Calculated properties

When Sr₃Mn₂MoO₉ (P6₃/mmc, no. 194) is calculated with PBE+U, the net magnetic moment is 0.5 μB/atom. When WVO₄ (P2/m, no. 10) (uniaxially strained by +0.75% along [001]) is calculated with GGA-PBE, the net magnetic moment is 0.0 μB/atom. When V₃Se₄ (C2/m, no. 12) (+2% biaxial strain parallel to (001)) is calculated with LDA, the net magnetic moment is 0.3 μB/atom. When BaNi₂As₄ (Fddd, no. 70) is calculated with GGA-PBE, the net magnetic moment is 0.0 μB/atom. We ran WC on MoCo₃Ge₄ (R3, no. 146) and found that its net magnetic moment is 0.1 μB/atom. We ran LDA on an atomically thin sheet of NiO (ε_biax = +0.75% in plane) and found that its net magnetic moment is 0.4 μB/atom. We ran GGA-PBE on HfMoTi₂O₈ (Cmmm, no. 65) and found that its net magnetic moment is 0.2 μB/atom. When Mn₂NiAuAs₂ (R3m, no. 160) is calculated with LAK, the net magnetic moment is 1.5 μB/atom. We ran rSCAN on Cr₂AlAs (P2₁, no. 4) (-3% biaxial strain parallel to (100)) and found that its net magnetic moment is 0.6 μB/atom. We ran rSCAN on fcc Ni and found that its net magnetic moment is 0.7 μB/atom. In experiments on it, the saturation moment per atom is 0.6 μB (bulk value). When Ba₂LaFe₃O₉ (P3̄m1, no. 164) (external pressure of 2.5 GPa) is calculated with LDA, the net magnetic moment is 0.6 μB/atom. We ran GGA-PBE on Ti₂NbVSe₈ (Pmmm, no. 47) and found that its net magnetic moment is 0.1 μB/atom. When Eu₂HgIn (Fm3̄m, no. 225) is calculated with r²SCAN, the net magnetic moment is 3.5 μB/atom. We ran GGA-PBE on Ca3PtNi6B2 (R-3m) and found that its net magnetic moment is 0.0 μB/atom. When NiAs-type CrTe (-3% biaxial strain parallel to (0001)) is calculated with WC, the net magnetic moment is 1.6 μB/atom. Experiment gives unstrained CrTe (P63/mmc) a saturation moment per atom of 1.2 μB (extrapolated to 0 K). We ran GGA-PBE on L10 NiPt (P4/mmm) and found that its net magnetic moment is 0.6 μB/atom. Measurements on Ni0.5Pt0.5 (alloy, Fm-3m) find a saturation moment per atom of 0.22 μB (average moment per atom). When BaSrLaRuO₆ (R3, no. 146) (-3% biaxial strain parallel to (0001)) is calculated with GGA-PBE, the net magnetic moment is 0.3 μB/atom. We ran r²SCAN on Ba₂WVO₆ (Fm3̄m, no. 225) and found that its net magnetic moment is 0.0 μB/atom. When Ir (Im-3m) is calculated with LAK, the net magnetic moment is 1.3 μB/atom. We ran GGA-PBEsol on TaCrN2 (Imm2) and found that its net magnetic moment is 0.0 μB/atom. We ran rev-vdW-DF2+U on CeAl₄ (I4/mmm, no. 139) and found that its net magnetic moment is 0.1 μB/atom. We ran GGA-PBE on ScNb₂Co₅B₂ (Cmmm, no. 65) and found that its net magnetic moment is 0.0 μB/atom. We ran GGA-PBE on Cr₂MnP₃ (Pm, no. 6) and found that its net magnetic moment is 0.5 μB/atom. When VWS4 (P21/c) (at 5 GPa) is calculated with GGA-PBE, the net magnetic moment is 0.5 μB/atom. When TiHf2NbO8 (Pmmm) (-2.4% biaxial strain in the (100) plane) is calculated with GGA-PBEsol, the net magnetic moment is 0.0 μB/atom. We ran LDA on TiIn2Bi2As (P-6m2) (at 1 GPa) and found that its net magnetic moment is 0.2 μB/atom. When MoVS₃Te (P3m1, no. 156) (-1.2% biaxial strain parallel to (0001)) is calculated with LDA, the net magnetic moment is 0.0 μB/atom. We ran r²SCAN on LiRu₄Co₃O₁₂ (Im3̄, no. 204) and found that its net magnetic moment is 0.4 μB/atom. We ran HSE on MnSbTe₃ (C2/m, no. 12) and found that its net magnetic moment is 0.0 μB/atom. We ran GGA-PBE on MgY₄ScFe₂ (R3̄m, no. 166) (at the lattice parameters of MgY₄ScOs₂) and found that its net magnetic moment is 0.2 μB/atom. We ran r²SCAN on FeCo2Cu (P4/mmm) (on the lattice of FeCo2Pd) and found that its net magnetic moment is 1.6 μB/atom. When FeCoB₂ (Amm2, no. 38) (+2% uniaxial deformation along [100], cell otherwise fixed) is calculated with LDA, the net magnetic moment is 0.2 μB/atom.